Computed values

arsenopyrite-type rhodium diphosphide in P21/c by rev-vdW-DF2 (remark: not checked against measurements) => formation energy (from solid Rh and black phosphorus) -0.68 eV atom⁻¹
epsilon-titanium hydride by RPBE//rev-vdW-DF2 (remark: not checked against measurements) => formation energy -0.40 eV atom⁻¹; vs observed: formation enthalpy -144.3 kJ/mol (298.15 K)
Ni3Al4 in Ia-3d by optB88-vdW//rev-vdW-DF2 => formation energy -0.65 eV atom⁻¹
Zr3O in R-3c by optB88-vdW//rev-vdW-DF2 (remark: not checked against measurements) => formation energy -1.51 eV atom⁻¹
hexagonal V4Al23 in P63/mmc by RPBE//rev-vdW-DF2 => formation energy -0.17 eV atom⁻¹
monoclinic CuP2 (copper diphosphide) in P21/c by rev-vdW-DF2 (remark: not checked against measurements) => formation energy (from solid Cu and black phosphorus) -0.13 eV atom⁻¹
tetragonal MoB (molybdenum monoboride) in I41/amd by rev-vdW-DF2 (remark: not checked against measurements) => formation energy -0.51 eV atom⁻¹; vs observed: formation enthalpy -104 kJ/mol (at 298 K)
TaP in I41md by optB88-vdW//rev-vdW-DF2 (remark: not checked against measurements) => formation energy (from solid Ta and black phosphorus) -0.93 eV atom⁻¹
rhombohedral CoF3 (cobalt trifluoride) in R-3c by rev-vdW-DF2 (remark: not checked against measurements; open d shells are described poorly without a U) => formation energy -1.84 eV atom⁻¹; vs observed: CoF3 (trigonal, R-3c): formation enthalpy -779 kJ/mol
Ta2B in I4/mcm by RPBE//rev-vdW-DF2 (remark: not checked against measurements; has imaginary modes) => formation energy -0.53 eV atom⁻¹
CrB-type NbB in Cmcm by optB88-vdW//rev-vdW-DF2 (remark: not checked against measurements) => formation energy -0.75 eV atom⁻¹
C40 vanadium disilicide in P6222 by rev-vdW-DF2 => formation energy -0.44 eV atom⁻¹; vs observed: formation enthalpy -122 kJ/mol, or -0.422 eV/atom (298 K, Knudsen effusion mass spectrometry)
β-brass (CuZn) in Pm-3m by r²SCAN+rVV10//rev-vdW-DF2 (remark: not checked against measurements; has imaginary modes) => formation energy -0.11 eV atom⁻¹; vs observed: formation enthalpy -23.9 kJ/mol
Magnéli phase V5O9 in P-1 by optB88-vdW//rev-vdW-DF2 (remark: not checked against measurements; open d shells are described poorly without a U) => formation energy -2.61 eV atom⁻¹; vs observed: formation enthalpy -3393 kJ/mol, or -2.512 eV/atom (powder, 298.15 K, combustion calorimetry)
β-triniobium octabromide by optB88-vdW//rev-vdW-DF2 (remark: not checked against measurements; open d shells are described poorly without a U) => formation energy (from solid Nb and Br₂ gas) -1.26 eV atom⁻¹
CoP3 in Im-3 by r²SCAN+rVV10//rev-vdW-DF2 (remark: not checked against measurements) => formation energy (from solid Co and black phosphorus) -0.53 eV atom⁻¹